DFT (PBEsol) predicts that rhombohedral Ga2NP [No. 166] has a calculated density of 5.950 g/cm3, a mean nearest-neighbour distance of 2.282 angstrom, a lattice parameter a of 3.221 angstrom, a cell parameter along the c axis of 17.19 angstrom and a ⟨d⟩ from the Ga site to its 6 NNs of 2.355 angstrom. DFT (PBEsol) gives Y2Mn2O7 [Fd-3m] (spins alternating (001) planes) a calculated density of 5.556 g/cm3 and a mean nearest-neighbour distance of 1.965 angstrom. DFT (r2SCAN) gives trigonal MgSiSb2 [No. 156] a calculated density of 3.987 g/cm3, a mean nearest-neighbour distance of 2.614 angstrom, a lattice parameter a of 4.384 angstrom, a cell parameter along the c axis of 7.404 angstrom and a ⟨d⟩ from the Sb site to its 4 NNs of 2.717 angstrom. DFT (PBE) predicts that rhombohedral MgGeSi [No. 160] has a calculated density of 3.395 g/cm3, a mean nearest-neighbour distance of 2.609 angstrom, a lattice parameter a of 3.848 angstrom, a cell parameter along the c axis of 14.30 angstrom and a ⟨d⟩ from the Mg site to its 8 NNs of 2.894 angstrom. DFT (PBEsol) gives cubic Al3InP4 [No. 215] ((001) plane strained biaxially by -0.5%) a calculated density of 3.091 g/cm3, a mean nearest-neighbour distance of 2.391 angstrom, a smallest first-neighbour distance of aluminum of 2.374 angstrom, a d_max from Al to its first coordination shell of 2.374 angstrom and a lattice strain perpendicular to the (001) planes of 0.533 %. PBE+D3(BJ) predicts that trigonal ZrSSe [No. 156] has a calculated density of 4.879 g/cm3, a mean nearest-neighbour distance of 2.595 angstrom, a lattice parameter a of 3.680 angstrom, a cell parameter along the c axis of 5.868 angstrom and a ⟨d⟩ from the Zr site to its 6 NNs of 2.618 angstrom. DFT (r2SCAN) gives trigonal AuGaS2 [No. 164] a calculated density of 7.665 g/cm3, a mean nearest-neighbour distance of 2.560 angstrom, a lattice parameter a of 3.541 angstrom, a cell parameter along the c axis of 6.600 angstrom and a ⟨d⟩ from the S site to its 6 NNs of 2.634 angstrom. DFT (PBE) predicts that cubic Sr4As3 [No. 220] has a calculated density of 4.431 g/cm3, a mean nearest-neighbour distance of 3.150 angstrom, a lattice parameter a of 9.518 angstrom and a ⟨d⟩ from the As site to its 8 NNs of 3.300 angstrom. DFT (PBE) predicts that orthorhombic InAg3O2 [No. 51] has a calculated density of 6.517 g/cm3, a mean nearest-neighbour distance of 2.131 angstrom, a lattice parameter a of 7.783 angstrom, a length of lattice vector b of 6.317 angstrom, a cell parameter along the c axis of 4.876 angstrom and a ⟨d⟩ from the Ag site to its 2 NNs of 2.094 angstrom. DFT (PBE) predicts that monoclinic Hf2Ta3WC6 [No. 8] has a calculated density of 13.95 g/cm3, a mean nearest-neighbour distance of 2.232 angstrom, a lattice parameter a of 13.90 angstrom, a length of lattice vector b of 3.192 angstrom, a cell parameter along the c axis of 6.375 angstrom and a ∠(a, c) of the conventional cell of 103.3 degrees. DFT (PBEsol) gives orthorhombic Ge2ZrSiO6 [No. 25] a calculated density of 4.934 g/cm3, a mean nearest-neighbour distance of 1.862 angstrom, a lattice parameter a of 3.807 angstrom, a length of lattice vector b of 7.170 angstrom, a cell parameter along the c axis of 4.446 angstrom and a ⟨d⟩ from the Si site to its 5 NNs of 1.785 angstrom. DFT (PBEsol) predicts that tetragonal Bi2NClI2 [No. 115] has a calculated density of 7.100 g/cm3, a mean nearest-neighbour distance of 2.944 angstrom, a lattice parameter a of 4.890 angstrom, a cell parameter along the c axis of 7.054 angstrom and a ⟨d⟩ from the Bi site to its 4 NNs of 2.746 angstrom. Measurements on SrZn2P2 (P-3m1) find a = 4.1 Å (powder, Guinier X-ray diffraction). DFT (r2SCAN) predicts that trigonal SrZn2P2 [No. 164] has a calculated density of 4.539 g/cm3, a mean nearest-neighbour distance of 2.572 angstrom, a lattice parameter a of 4.081 angstrom, a cell parameter along the c axis of 7.110 angstrom and a ⟨d⟩ from the P site to its 4 NNs of 2.466 angstrom. Measurements on MnPt3 (Pm-3m) find a = 3.9 Å (cP4). DFT (PBEsol) gives L12 MnPt3 [No. 221] a calculated density of 18.31 g/cm3, a mean nearest-neighbour distance of 2.738 angstrom, a lattice parameter a of 3.872 angstrom and a ⟨d⟩ from the Pt site to its 12 NNs of 2.738 angstrom. Experiment gives InP (F-43m) a density of 4.79 g/cm³ (theoretical density). DFT (PBEsol) predicts that tetragonal InP [No. 140] has a calculated density of 6.024 g/cm3, a mean nearest-neighbour distance of 2.717 angstrom, a lattice parameter a of 6.894 angstrom, a cell parameter along the c axis of 6.764 angstrom and a ⟨d⟩ from the P site to its 2 NNs of 2.623 angstrom. Experiment gives BiAlO3 (perovskite, R3c) a density of 8.201 g/cm³ (from unit-cell volume). PBE+D3(BJ) gives rhombohedral BiAlO3 [No. 160] a calculated density of 7.277 g/cm3, a mean nearest-neighbour distance of 2.097 angstrom, a lattice parameter a of 3.179 angstrom, a cell parameter along the c axis of 22.21 angstrom and a ⟨d⟩ from the Bi site to its 4 NNs of 2.232 angstrom. In the lab, Fe3S4 (greigite, Fd-3m) shows a density of 4.079 g/cm³ (X-ray). DFT (PBEsol) gives Fe3S4 [F-43m] a calculated density of 4.985 g/cm3, a mean nearest-neighbour distance of 2.101 angstrom, a lattice parameter a of 9.238 angstrom and a ⟨d⟩ from the S site to its 4 NNs of 2.230 angstrom. DFT (PBEsol) predicts that monoclinic Pt3Hg3Sn2 [No. 6] has a calculated density of 14.80 g/cm3, a mean nearest-neighbour distance of 2.718 angstrom, a lattice parameter a of 6.027 angstrom, a length of lattice vector b of 3.950 angstrom, a cell parameter along the c axis of 6.725 angstrom and a ∠(a, c) of the conventional cell of 93.39 degrees. DFT (PBE) gives orthorhombic Sc2InBN4 [No. 65] a calculated density of 5.167 g/cm3, a mean nearest-neighbour distance of 2.041 angstrom, a lattice parameter a of 6.283 angstrom, a length of lattice vector b of 9.524 angstrom, a cell parameter along the c axis of 2.917 angstrom and a ⟨d⟩ from the B site to its 6 NNs of 2.090 angstrom. DFT (PBEsol) predicts that hexagonal AuInO2 [No. 194] has a calculated density of 9.731 g/cm3, a mean nearest-neighbour distance of 2.072 angstrom, a lattice parameter a of 3.313 angstrom, a cell parameter along the c axis of 12.34 angstrom and a ⟨d⟩ from the In site to its 6 NNs of 2.182 angstrom. DFT (PBE) predicts that trigonal WSnC2 [No. 156] has a calculated density of 9.136 g/cm3, a mean nearest-neighbour distance of 2.062 angstrom, a lattice parameter a of 3.372 angstrom, a cell parameter along the c axis of 6.029 angstrom and a ⟨d⟩ from the Sn site to its 4 NNs of 2.213 angstrom. DFT (PBE) predicts that monoclinic AlInN2 [No. 12] has a calculated density of 6.404 g/cm3, a mean nearest-neighbour distance of 2.102 angstrom, a lattice parameter a of 16.29 angstrom, a length of lattice vector b of 3.117 angstrom, a cell parameter along the c axis of 5.518 angstrom and a ∠(a, c) of the conventional cell of 109.5 degrees. DFT (PBEsol) predicts that cubic Ag2HgSn [No. 216] has a calculated density of 10.98 g/cm3, a mean nearest-neighbour distance of 2.973 angstrom, a lattice parameter a of 6.865 angstrom and a ⟨d⟩ from the Ag site to its 8 NNs of 2.973 angstrom. rVV10 gives tetragonal NiGeSe2 [No. 99] a calculated density of 5.440 g/cm3, a mean nearest-neighbour distance of 2.479 angstrom, a lattice parameter a of 4.630 angstrom, a cell parameter along the c axis of 4.119 angstrom and a ⟨d⟩ from the Ni site to its 4 NNs of 2.390 angstrom. DFT (r2SCAN) predicts that BaSr2Zr3O9 [P4/mmm] has a calculated density of 5.578 g/cm3, a mean nearest-neighbour distance of 2.249 angstrom, a lattice parameter a of 4.169 angstrom, a cell parameter along the c axis of 12.51 angstrom and a ⟨d⟩ from the Zr site to its 6 NNs of 2.085 angstrom. DFT (PBEsol) predicts that orthorhombic InAlPAs [No. 25] has a calculated density of 4.287 g/cm3, a mean nearest-neighbour distance of 2.450 angstrom, a lattice parameter a of 4.065 angstrom, a length of lattice vector b of 4.091 angstrom, a cell parameter along the c axis of 5.771 angstrom and a ⟨d⟩ from the Al site to its 4 NNs of 2.429 angstrom. DFT (PBEsol) gives tetragonal HfZrVGeO8 [No. 82] a calculated density of 6.970 g/cm3, a mean nearest-neighbour distance of 1.851 angstrom, a lattice parameter a of 4.879 angstrom, a cell parameter along the c axis of 10.44 angstrom and a ⟨d⟩ from the V site to its 4 NNs of 1.815 angstrom. DFT (PBEsol) gives Ti2Al3 [R-3m] a calculated density of 3.603 g/cm3, a mean nearest-neighbour distance of 2.816 angstrom, a lattice parameter a of 2.854 angstrom, a cell parameter along the c axis of 34.64 angstrom and a ⟨d⟩ from the Ti site to its 12 NNs of 2.841 angstrom. As measured, Ag2PbO2 (C2/c) has b = 8.704 Å (crystal structure refinement, on the paper's own axes). DFT (PBE) gives Ag2PbO2 [C2/c] a calculated density of 8.094 g/cm3, a mean nearest-neighbour distance of 2.140 angstrom, a lattice parameter a of 8.798 angstrom, a length of lattice vector b of 9.129 angstrom, a cell parameter along the c axis of 6.238 angstrom and a ∠(a, c) of the conventional cell of 131.8 degrees. When VO2 (P21/c) is measured, the density is 4.65 g/cm³. DFT (PBE) gives trigonal VO2 [No. 152] a calculated density of 2.454 g/cm3, a mean nearest-neighbour distance of 1.778 angstrom, a lattice parameter a of 5.611 angstrom, a cell parameter along the c axis of 6.175 angstrom and a ⟨d⟩ from the V site to its 4 NNs of 1.779 angstrom. DFT (PBE) gives hexagonal InHfN2F [No. 187] a calculated density of 7.886 g/cm3, a mean nearest-neighbour distance of 2.138 angstrom, a lattice parameter a of 3.558 angstrom, a cell parameter along the c axis of 6.535 angstrom and a ⟨d⟩ from the In site to its 5 NNs of 2.077 angstrom. Measurements on NiSi (orthorhombic, Pnma) find a density of 5.97 g/cm³ (calculated from X-ray lattice constants). DFT (PBE) gives cubic NiSi [No. 216] a calculated density of 4.220 g/cm3, a mean nearest-neighbour distance of 2.230 angstrom, a lattice parameter a of 5.150 angstrom and a minimum nearest-neighbour distance for Ni of 2.230 angstrom.